| Compound | Symmetry | System | expt. | Theory | Remark | Result |
|---|---|---|---|---|---|---|
| nickel monoxide | P42/mmc, No. 131 | - | NiO (R-3m): band gap = 4.0 eV (powder, O K-edge x-ray emission and absorption) | DFT-HSE06 | - | theoretical minimum direct energy gap 2.307 eV |
| LaSeTeTl | R3m, No. 160 | - | - | DFT-PBEsol | - | static ε_r 20.3 |
| CuAlSiO4 | Imma | - | - | DFT-PBEsol | - | modulus of rigidity (Hill average) 62.25 GPa; VRH Young's modulus 169.9 GPa; Voigt-Reuss-Hill Poisson ratio ν_VRH 0.365; longitudinal wave speed c_L in a polycrystal 7.883 km s⁻¹; transverse sound velocity v_t of the polycrystalline aggregate 3.638 km s⁻¹; elastic Debye temperature θ_D 582.1 K |
| Al5PdTi | P4/mmm, No. 123 | - | - | DFT-r2SCAN | - | heat of formation -0.49 eV/atom |
| cuprite dicopper oxide | - | [110], [001] shear strain component = +4.5% | - | DFT (LDA) | - | softest optical mode frequency at q = 0 (negative if unstable) 50.76 cm⁻¹ |
| strontium hexafluorogermanate | Fm-3m, No. 225 | biaxially strained by -1.2% in the (111) plane | - | DFT-HSE06 | - | theoretical minimum direct energy gap 8.703 eV; energy difference ΔE with respect to the unstrained lattice 0.657 meV/atom; mean in-plane stress (negative in compression) -0.468 GPa |
| Ba3Al3Ge2SbO14 | P321 | on the lattice of Ba3Ga3Ge2SbO14 | - | DFT-HSE06 | - | theoretical minimum direct energy gap 5.331 eV |
| Al2N3Sc | I-4m2, No. 119 | under uniaxial strain of -1% in the [001] direction | - | SevenNet-0 (machine-learned potential) | - | energy difference ΔE with respect to the unstrained lattice 0.390 meV/atom; uniaxial stress σ (positive in tension) -1.034 GPa |
| ordered In0.2Ga0.8P0.6As0.4 | R3m, No. 160 | under uniaxial strain of +1% in the [11-20] direction | - | DFT-HSE06 | - | cell length a 3.987 Å; unit-cell edge length c 48.85 Å; ρ 4.685 g/cm3; average nearest-neighbour interatomic distance 2.401 Å; shortest In nearest-neighbour distance 2.496 Å; longest center-to-vertex distance in the In coordination polyhedron 2.632 Å |
| BaSrMgAs2 | Cmc21 | at 1.5 GPa | - | DFT-r2SCAN | - | softest optical mode frequency at q = 0 (negative if unstable) 66.13 cm⁻¹; average ε_∞ 7.793; long-wavelength index of refraction (isotropic average) 2.792 |
| NaPPtS4 | I4/mcm, No. 140 | - | - | DFT-PBEsol | - | elastic Debye temperature θ_D 215.6 K |
| AlCaNi4 | F-43m, No. 216 | - | - | OFR2 | - | heat of formation -0.22 eV/atom |
| Ag3GaIn2O6 | C2/m, No. 12 | - | - | DFT (LDA) | doubtful: it includes the strain energy of another functional's geometry | heat of formation -1.37 eV/atom |
| HfCu4Zn | F-43m | - | - | MACE-MPA-0 (machine-learned potential) | - | V/N 13.6 Å³/atom |
| Cu2PbSeTe2 | Cmc21, No. 36 | - | - | DFT-PBEsol | - | softest optical mode frequency at q = 0 (negative if unstable) 22.05 cm⁻¹ |
| CsRbTe | P4/nmm | +1.5% biaxial strain in the (001) plane | - | PBEsol+D3(BJ)-ATM | - | softest optical mode frequency at q = 0 (negative if unstable) 40.60 cm⁻¹; average ε_∞ 3.655; long-wavelength index of refraction (isotropic average) 1.912; double refraction (n_e − n_o) -0.004 |
| NaO6Pb2Ru | R3, No. 146 | - | - | DFT-PBEsol | without LO-TO splitting | ω_max(Γ) 604 cm⁻¹ |
| chalcopyrite zinc silicon diphosphide | I-42d, No. 122 | biaxially strained by +1.5% in the (001) plane | - | MACE-MPA-0+D3(BJ) (machine-learned potential) | - | V/N 19.2 Å³/atom |
| Al3AsInN3 | P3m1, No. 156 | - | - | DFT-HSE06 | without LO-TO splitting | ω_max(Γ) 727 cm⁻¹ |
| ZrPbO4 | I-4m2 | - | - | DFT-HSE06 | - | theoretical E_g 2.80 eV |
| BrClI2MgNa2 | Immm, No. 71 | - | - | DFT-PBEsol | doubtful | m_h* (harmonic average over directions) 0.961 m_0 |
| RhSc2Zn | Fm-3m, No. 225 | - | - | DFT-r2SCAN | - | heat of formation -0.72 eV/atom |
| Au3Sb | I4/mmm, No. 139 | - | - | MS-PBEl | - | electronic density of states near the Fermi level (within about 0.2 eV) 0.407 states/eV per atom; Fermi velocity averaged over the Fermi surface 7.389 10⁵ m/s |
| SnTi2 | P-62m, No. 189 | - | - | DFT (LDA) | - | electronic density of states near the Fermi level (within about 0.2 eV) 1.174 states/eV per atom |
| RbSe2Y | R-3m, No. 166 | - | - | WC | - | heat of formation -1.77 eV/atom |
| Ga2La6NO | Fm-3m, No. 225 | - | - | PET-OMAD-S (machine-learned potential) | - | longitudinal wave speed c_L in a polycrystal 3.842 km s⁻¹; transverse sound velocity v_t of the polycrystalline aggregate 1.928 km s⁻¹; elastic Debye temperature θ_D 219.9 K |
| Si6TiVW | P2, No. 3 | - | - | SCAN | doubtful: it includes the strain energy of another functional's geometry | heat of formation -0.40 eV/atom |
| NbO6PbTa | Cm, No. 8 | - | - | DFT-PBEsol | - | m_h* (harmonic average over directions) 0.723 m_0; modulus of rigidity (Hill average) 45.25 GPa; VRH Young's modulus 117.2 GPa; maximum zone-centre vibrational frequency of the computational cell 820.2 cm⁻¹; enthalpy of mixing ΔH_mix from the C2/m end members PbNb2O6 and PbTa2O6 -0.953 meV/atom; Voigt-Reuss-Hill Poisson ratio ν_VRH 0.295 |
| SSeSn | P-3m1, No. 164 | - | - | DFT (LDA) | - | heat of formation -0.42 eV/atom |
| BiK2PbSb | Ima2, No. 46 | - | - | DFT-HSE06 | - | enthalpy of mixing ΔH_mix from the Ibam end members K2PbSb2 and K2PbBi2 1.031 meV/atom |
| Au2MgSi2Sr | P-3m1, No. 164 | - | - | DFT-r2SCAN | - | V/N 20.3 Å³/atom |
| zinc-blende InSb | F-43m | +3% biaxial strain in the (001) plane | unstrained InSb (zincblende, F-43m): band gap = 0.17 eV (300 K) | DFT-HSE06 | - | theoretical E_g 0.00 eV |